Computed values

With r2SCAN+rVV10, we obtain for Al4(P2S6)3 (C2) a magnetic moment of 0.00 Bohr magnetons per atom.

Calculations on Sr5V3O13 (P63/m, #176) with DFT-r2SCAN yield a magnetic moment of 0.00 Bohr magnetons per atom.

Calculations on NdPt3B (P4mm, #99) with DFT-PBEsol yield a bulk resistivity at room temperature of 8.6 μΩ·cm.

With DFT-HSE06, we obtain for CaLaCrTiO6 (Pc) a calculated band gap of 3.57 eV.

With DFT-r2SCAN, we obtain for the (110) face of CoNi7 (Fm-3m, #225) a specific surface energy of 2.56 J/m2.

Calculations on Co20Al3B6 (Fm-3m, #225) (double counting: fixed, bands: r2scan, kelvin: 1200) with r2SCAN+DMFT at 1200 K with a fixed double counting, paramagnetic, with an assumed rate for phonons yield a paramagnetic ρ_DMFT(1200 K) of 112 μΩ·cm.

With Slack's formula on r2SCAN's elastic constants, we obtain for LiTaTeO6 (R3) a κ_lat at 300 K from Slack's equation of 39.1 W m-1 K-1.

Calculations on the (010) face of NbW4 (C2/m, #12) with DFT-r2SCAN yield a work function φ of 4.70 eV.

With Boltzmann equation in r2SCAN, with Sr's mass set to 137.3, we obtain for Sr3Lu4O9 (R3, #146) (temperature: 300, mass of: Sr, mass: 137.3) a r2SCAN Boltzmann-transport lattice thermal conductivity κ_lat at 300 K, averaged over x, y and z, with the mass of one element artificially changed of 3.42 W m-1 K-1, a r2SCAN Boltzmann-transport lattice thermal conductivity κ_l along the best-conducting direction at 300 K after mass substitution on one element of 3.47 W m-1 K-1, a lowest directional κ_L at 300 K (r2SCAN, phonon BTE, mass of one element altered) of 3.33 W m-1 K-1, a lattice thermal conductivity anisotropy κ_max/κ_min at 300 K with one element's mass changed (BTE, r2SCAN) of 1.04, a direction-averaged κ_L at 300 K without isotope scattering (r2SCAN phonon BTE, modified atomic mass for one element) of 3.43 W m-1 K-1 and a mean phonon Γ/ω at 300 K (r2SCAN BTE, atomic mass of one species altered) of 3.24 %.

With DFT-PBEsol, we obtain for CrMnB2 (Amm2, #38) a bulk modulus of 295 GPa.

With DFT-r2SCAN, we obtain for CaNi5 (P6/mmm, #191) a spectral bandwidth of optical hyperbolicity of 0.00 eV, a C* value in CIELAB colour space of 6, a perceptual lightness L* of 82.3, an a* (redness/greenness) of -1, a b* value of 6 and a lowest principal plasma energy of 4.27 eV.

Calculations on FeCo2 (P4/mmm, #123) with DFT-r2SCAN yield a principal plasma energy ratio ħω_p,mid/ħω_p,max of 1, a fraction of incident solar radiation absorbed by a flat surface of 35 %, a visible light transmission (VLT) at 10 nm film thickness of 27 %, a −Re(ε)/Im(ε) at a wavelength of 633 nm of 0.08, a R at 633 nm of 51 % and a ΔR between polarizations at 633 nm of 0 points.

Calculations on Y2Fe2Si2C (C2/m, #12) with DFT-r2SCAN yield a formation energy of -0.62 eV atom⁻¹.

Calculations on the (120) face of Tl2Cu2SnTe4 (Fmm2, #42) with r2SCAN+rVV10 yield a specific surface energy of 0.39 J/m2.

Calculations on TmRuPO (P4/nmm, #129) with time-dependent r2SCAN yield an energy of the dominant peak in the electron energy-loss spectrum from time-dependent DFT of 21.0 eV.

Calculations on ordered YSe0.8S0.2 (I4/mmm, #139) with r2SCAN+rVV10 yield a density ρ of 5.69 g/cc, a signed distance to the hull of all other phases (positive above) of 17 meV/atom, a cohesion energy of 5.63 eV atom⁻¹ and a total DOS at the Fermi energy of 0.47 per eV per atom.

With DFT-r2SCAN, we obtain for the (001) face of Tm2Te4O11 (C2/c, #15) a specific surface energy of 0.30 J/m2.

Calculations on Ru7B3 (P63mc, #186) with DFT-r2SCAN yield a formation energy of -0.14 eV atom⁻¹.

Calculations on the (10-12) face of Zr2SnN (P63/mmc, #194) with DFT-PBEsol yield a work function φ of 3.58 eV.

Calculations on the (100) face of LaRhBi2 (P4/nmm, #129) with r2SCAN+rVV10 yield a specific surface energy of 0.87 J/m2.

With AMSET without the carriers' screening of phonons (r2SCAN's bands fitted to HSE06's, with spin-orbit coupling), we obtain for AlTe (P63/mmc, #194) a thermoelectric power from AMSET for 10¹⁹ holes/cm³ at 600 K of 294 μV K⁻¹ and an intrinsic hole–polar-phonon scattering rate at 600 K of 58.4 per ps.

Calculations on Mg2SiO4 (Cmc21, #36) with r2SCAN0 yield a clamped-ion dielectric permittivity ε(∞) of 2.94, a lowest optical phonon frequency at Γ of 108 cm-1 and an ω_max(Γ) with LO–TO splitting of 967 cm-1.

With DFT-r2SCAN, we obtain for Nb4Ni4Si7 (I4/mmm, #139) a V/N of 13.1 Å³/atom.

With r2SCANh, we obtain for Li2MgGeO4 (Pmn21, #31) a calculated minimum direct band gap of 5.69 eV, a calculated band gap in the presence of spin-orbit coupling of 5.69 eV, a density ρ of 3.41 g/cc and a signed distance to the hull of all other phases (positive above) of -14 meV/atom. As measured, it has a band gap of 5.47 eV (orthorhombic Pmn2_1, powder, 300 K, diffuse reflectance spectroscopy).